DFT results

- GaB4P4Sb (Imm2, no. 44): MACE-MPA-0 (machine-learned potential) atomic volume 14 A^3/atom
- L12 VCo3, under biaxial strain of +3% in the (111) plane: PBEsol atomic volume 11 A^3/atom; vs lab value: unstrained VCo3 (P6/mmm): volume 11.21 Å³/atom (diffraction)
- Zn2LaAuTe4 (P2/m, no. 10), pressurized to 4 GPa: r2SCAN (remark: doubtful: the cells may differ in a second way, such as a distortion that only some of them made, so their differences needn't come from the stated change) atomic volume 26 A^3/atom
- Ge4Si5C3 (Cm, no. 8), pressurized to 4 GPa: MACE-MPA-0 (machine-learned potential) atomic volume 18 A^3/atom